First-principles data

PbSb2Te4, atomically thin sheet, two monolayers in the same orientation, tellurium above antimony
functional: rev-vdW-DF2
lattice constant a: 4.363 Å
mean distance to the nearest neighbour: 3.099 Å
height between the outermost atoms: 25.62 Å
spacing of the two layers' centres: 14.35 Å

MnP (manganese phosphide) in Pnma
functional: DFT (PBEsol)
volume: 11.5 Å³ per atom
measured: volume = 12.34 Å³/atom (diffraction)

MoSe2 (molybdenum diselenide), atomically thin sheet, bilayer, 180° twist, Se above a hollow site
functional: DFT (LDA)
theoretical smallest direct gap: 1.528 eV

Al2Ga2AsP2Sb in Pm
functional: DFT (PBEsol)
formation energy: -0.30 eV per atom

Hf2S2TeSe in P3m1, 2 + 2 superlattice
functional: rev-vdW-DF2
formation energy: -1.49 eV per atom

Mn2Fe2CoNi in P4mm, 1 + 1 superlattice
functional: DFT (r2SCAN)
density of states within about 0.4 eV of the Fermi level: 0.634 states/eV per atom
spin polarisation near the Fermi level: -9.74 %
largest spin moment on one atom: 3.349 μB

NaLaTi2O6 in P4/mmm
functional: DFT (PBEsol)
remark: doubtful
hole mass (harmonic mean over directions): 1.211 m_e

Ge4SSeTe2 in Pm
functional: rev-vdW-DF2
formation energy: -0.17 eV per atom

WS2 (tungsten disulfide), atomically thin sheet, bilayer, one layer rotated by 180°, S directly above W
functional: LAK
electron affinity: 3.88 eV

Al2Pt2SrBa in Pmm2, (2+2) SL
functional: DFT (PBEsol)
formation energy: -0.70 eV per atom

RbNbO3 in P4mm
functional: BLYP
remark: doubtful
mean electron effective mass: 0.51 electron masses

Ni2Pd2CoMnFe2 in Pmmm, (2+2) SL
functional: DFT (PBEsol)
mean distance from Mn to its 12 nearest neighbours: 2.580 Å

MnCdO2 in P3m1
functional: DFT (PBE)
remark: not the ground state
net magnetic moment: 1.21 μB per atom

AlGa3N2Sb2 in Cm
functional: DFT (PBEsol)
mean distance from Sb to its 4 nearest neighbours: 2.874 Å

La3Sc in Imm2
functional: r2SCAN+SOC
density of states within about 0.4 eV of the Fermi level: 1.582 states/eV per atom

Ni2YLaC4 in Pmm2, (1+1) SL
functional: r2SCAN+rVV10
volume: 12.9 Å³ per atom

ZrCl, sheet
functional: PBE+D3(BJ)
work function: 3.84 eV

TaSe2, sheet, two layers, parallel, Se over Se
functional: PBE+D3(BJ)
lattice constant a: 3.432 Å
mean distance to the nearest neighbour: 2.598 Å
height between the outermost atoms: 10.21 Å
spacing of the two layers' centres: 6.836 Å

ZnAgMn6CN in P4/mmm, (2+2) SL
functional: DFT (PBEsol)
density: 7.952 g/cm³
mean distance to the nearest neighbour: 2.049 Å
lattice constant a: 3.790 Å
lattice constant c: 15.38 Å
mean distance from N to its 6 nearest neighbours: 1.904 Å
mean distance from C to its 6 nearest neighbours: 1.911 Å

GaTe, sheet
functional: HSEsol
theoretical smallest direct gap: 2.618 eV

Ni2PdCoGe2Si2 in Pmm2, (2+2) SL
functional: DFT (LDA)
density of states within about 0.4 eV of the Fermi level: 0.283 states/eV per atom

MoNbSe2S2 in Pm, (2+2) SL
functional: optB88-vdW
formation energy: -0.95 eV per atom

Sb2TaNbC4 in P3m1, 1 + 1 superlattice
functional: PBE+D3(BJ)
theoretical band gap: 0.00 eV

Pb2Sn2S2TeSe in Pm, 3 + 3 superlattice
functional: PET-OMat-S (machine-learned potential)
formation energy: -0.44 eV per atom